First-principles data

At the PBE level, rhombohedral ZnNiMn2O6 (zinc nickel manganese oxide) [R3] shows a calculated bandgap energy of 0.99 eV.

At the HSE06 level, wurtzite InP [P63mc] shows a V/N of 25.7 A^3/atom. When InP (F-43m) is measured, the volume is 25.27 Å³/atom (diffraction).

At the r2SCAN level, monoclinic La-Pt-Al compound LaPtAl [P2_1/m] shows a net magnetization of 0.00 μ_B/atom.

At the PBE level, hexagonal Ac-Cd-Tl compound AcCdTl [P6_3mc] shows a calculated density of 9.57 g/cc, a formation energy with respect to competing phases of -31 meV per atom, an atomization energy per atom of 2.52 eV/atom and a total density of states (TDOS) at E_F of 0.16 per eV per atom.

At the r2SCAN+D4 level, AuTeCl [P21/m] shows a net magnetization of 0.00 μ_B/atom.

At the r2SCAN level, β-MoSi2 shows a calculated bandgap energy of 0.16 eV.

At the HSE06 level, triclinic GaZnSbTe [P1] shows a calculated bandgap energy of 1.31 eV.

According to r2SCAN+U, monoclinic FeGa2O4 (iron gallium oxide) [P2_1/m] has a maximum local magnetic moment of 3.33 μ_B, a J_s of 0.00 T and an energy of the lowest non-ferromagnetic order relative to the ferromagnetic state of -52 meV per magnetic atom.

At the r2SCAN+rVV10 level, monoclinic Sn2BF7 [C2] shows a ΔE_f of -2.72 eV/atom.

At the PBE level, tetragonal Ti-Ta-Nb compound Ti3TaNb6 [P4mm] shows a bulk elastic modulus of 149 GPa.

According to diffusion Monte Carlo on cohesion (with LDA's fixed nodes, against r2SCAN+rVV10), Be2SeS [I-42d] has a diffusion Monte Carlo correction to the cohesive energy of -0.29 eV/atom.

At the r2SCAN level, tetragonal K-Pt-Ga compound KPt4Ga2 [I4/mcm] shows a net magnetization of 0.00 μ_B/atom.

According to r2SCAN, monoclinic KCaBiI6 (potassium calcium bismuth iodide) [C2] has a calculated bandgap energy of 3.33 eV.

At the r2SCAN+U level, monoclinic VP2O7 [C2/c] (remark: the magnetic order is undecided) shows a net magnetization of 0.00 μ_B/atom.

According to PBE, tetragonal LuIr2Ge2 (lutetium iridium germanide) [P4/nmm] has a calculated density of 13.14 g/cc, a formation energy with respect to competing phases of 91 meV per atom, an atomization energy per atom of 5.93 eV/atom and a total density of states (TDOS) at E_F of 0.48 per eV per atom.

At the HSEsol level, cubic Cs2KSb (cesium potassium antimonide) [F-43m] shows a calculated bandgap energy of 1.53 eV.